Computed values

1. NiMn (R-3m): DFT-PBEsol (remark: doubtful) density 9.171 g/cc, average nearest-neighbor distance 2.422 angstrom, length of lattice vector a 2.422 angstrom, lattice constant c 12.15 angstrom, mean bond length between the Mn site and its 12 nearest neighbours 2.441 angstrom
2. GaBSb2 (P-6m2, #187): r2SCAN+rVV10 density 4.818 g/cc, average nearest-neighbor distance 2.368 angstrom, length of lattice vector a 4.101 angstrom, lattice constant c 7.667 angstrom, mean bond length between the Sb site and its 3 nearest neighbours 2.368 angstrom
3. Sn3Ag2Au (Cmmm, #65): DFT (LDA) density 10.42 g/cc, average nearest-neighbor distance 3.002 angstrom, length of lattice vector a 4.489 angstrom, length of lattice vector b 13.63 angstrom, lattice constant c 4.004 angstrom, mean bond length between the Sn site and its 12 nearest neighbours 3.077 angstrom
4. TaAlTe4 (P-6m2, #187): PBE+D3(BJ) density 7.693 g/cc, average nearest-neighbor distance 2.786 angstrom, length of lattice vector a 3.730 angstrom, lattice constant c 25.73 angstrom, mean bond length between the Te site and its 3 nearest neighbours 2.786 angstrom
5. Nb2CN (Cmmm, #65), P4/mmm ordering: DFT-PBEsol density 8.188 g/cc, average nearest-neighbor distance 2.202 angstrom
6. hexagonal close-packed Ta: DFT-PBE density 16.03 g/cc, average nearest-neighbor distance 2.904 angstrom, length of lattice vector a 2.904 angstrom, lattice constant c 5.132 angstrom, mean bond length between the Ta site and its 12 nearest neighbours 2.985 angstrom [experimental value: Ta (bcc, Im-3m): density = 16.67 g/cm³ (298 K)]
7. ScFeLa2O6 (P4/mmm, #123): DFT (LDA) density 6.777 g/cc, average nearest-neighbor distance 2.060 angstrom, length of lattice vector a 3.891 angstrom, lattice constant c 7.681 angstrom, mean bond length between the Sc site and its 6 nearest neighbours 1.967 angstrom
8. PbSnS2 (Fd-3m, #227): DFT-PBEsol density 6.574 g/cc, average nearest-neighbor distance 2.893 angstrom, length of lattice vector a 11.64 angstrom [experimental value: PbSnS2 (teallite, Pnma): density = 6.36 g/cm³]
9. Zr10Ge7 (P-31m, #162): DFT-PBEsol density 7.306 g/cc, average nearest-neighbor distance 2.723 angstrom, length of lattice vector a 8.121 angstrom, lattice constant c 5.654 angstrom, Ge-site bond distance averaged over the first neighbor shell 2.978 angstrom
10. AgZn2InSe4 (I-42m): DFT-PBE density 5.328 g/cc, average nearest-neighbor distance 2.537 angstrom, length of lattice vector a 5.928 angstrom, lattice constant c 11.87 angstrom, mean bond length between the Ag site and its 4 nearest neighbours 2.642 angstrom
11. YScSi (I4/mmm): DFT-PBE density 3.922 g/cc, average nearest-neighbor distance 2.927 angstrom, length of lattice vector a 4.221 angstrom, lattice constant c 15.39 angstrom, mean bond length between the Si site and its 9 nearest neighbours 2.985 angstrom
12. CaLaFe2O6 (Fm-3m): DFT-PBE density 5.760 g/cc, average nearest-neighbor distance 2.068 angstrom, length of lattice vector a 7.640 angstrom, mean bond length between the Fe site and its 6 nearest neighbours 1.910 angstrom
13. LuIn3 (Pm-3m): DFT-PBEsol density 9.317 g/cc, average nearest-neighbor distance 3.199 angstrom, length of lattice vector a 4.524 angstrom, mean bond length between the In site and its 12 nearest neighbours 3.199 angstrom [experimental value: a = 4.553 Å (diffraction)]
14. Bi5Sb3S12 (Pm, #6): DFT-r2SCAN density 5.752 g/cc, average nearest-neighbor distance 2.590 angstrom, length of lattice vector a 11.21 angstrom, length of lattice vector b 3.947 angstrom, lattice constant c 11.71 angstrom, interaxial angle β in the conventional cell 90.29 degrees
15. NbPF (P-6m2, #187): rev-vdW-DF2 density 5.014 g/cc, average nearest-neighbor distance 2.421 angstrom, length of lattice vector a 2.915 angstrom, lattice constant c 12.86 angstrom, Nb-site bond distance averaged over the first neighbor shell 2.586 angstrom
16. Hg3P2 (Pn-3m, #224): DFT-PBE density 8.529 g/cc, average nearest-neighbor distance 2.758 angstrom, length of lattice vector a 6.370 angstrom, mean bond length between the P site and its 6 nearest neighbours 2.758 angstrom
17. YSr2SbO6 (I4/m, #87): DFT-PBE density 5.532 g/cc, average nearest-neighbor distance 2.157 angstrom, length of lattice vector a 5.855 angstrom, lattice constant c 8.438 angstrom, mean bond length between the Y site and its 6 nearest neighbours 2.228 angstrom
18. ZrGa (Pnma): DFT-PBEsol density 7.092 g/cc, average nearest-neighbor distance 2.662 angstrom, length of lattice vector a 7.305 angstrom, length of lattice vector b 3.792 angstrom, lattice constant c 5.442 angstrom, mean bond length between the Ga site and its 9 nearest neighbours 2.784 angstrom
19. Be3MgS2Se2 (R3m): DFT-PBEsol density 3.247 g/cc, average nearest-neighbor distance 2.175 angstrom, length of lattice vector a 3.634 angstrom, lattice constant c 36.67 angstrom, mean bond length between the Mg site and its 4 nearest neighbours 2.471 angstrom
20. Ga2O3 (R3m, #160): DFT-r2SCAN density 6.109 g/cc, average nearest-neighbor distance 1.941 angstrom, length of lattice vector a 3.140 angstrom, lattice constant c 17.89 angstrom, Ga-site bond distance averaged over the first neighbor shell 1.982 angstrom [experimental value: Ga2O3 (α, R-3c): density = 6.44 g/cm³ (X-ray density)]
21. Ni2PdAu (I-4m2, #119): DFT-PBEsol (remark: doubtful) density 13.25 g/cc
22. Fe (Fm-3m, #225), ferromagnetic (001) planes stacked antiferromagnetically: DFT-PBEsol density 8.962 g/cc, average nearest-neighbor distance 2.405 angstrom [experimental value: Fe (bc cubic, Im-3m): density = 7.86 g/cm³ (293 K)]
23. NbHfN2 (P3m1, #156): DFT (LDA) density 9.256 g/cc, average nearest-neighbor distance 2.028 angstrom, length of lattice vector a 3.264 angstrom, lattice constant c 5.821 angstrom, mean bond length between the Hf site and its 4 nearest neighbours 2.059 angstrom
24. C15 Co2Ta: DFT-PBE density 13.09 g/cc, average nearest-neighbor distance 2.512 angstrom, length of lattice vector a 6.718 angstrom, mean bond length between the Co site and its 6 nearest neighbours 2.375 angstrom [experimental value: a = 6.765 Å (MgCu2 type); Co2Ta (α, MgZn2 type, P63/mmc): density = 12.73 g/cm³ (X-ray density, X-ray diffraction)]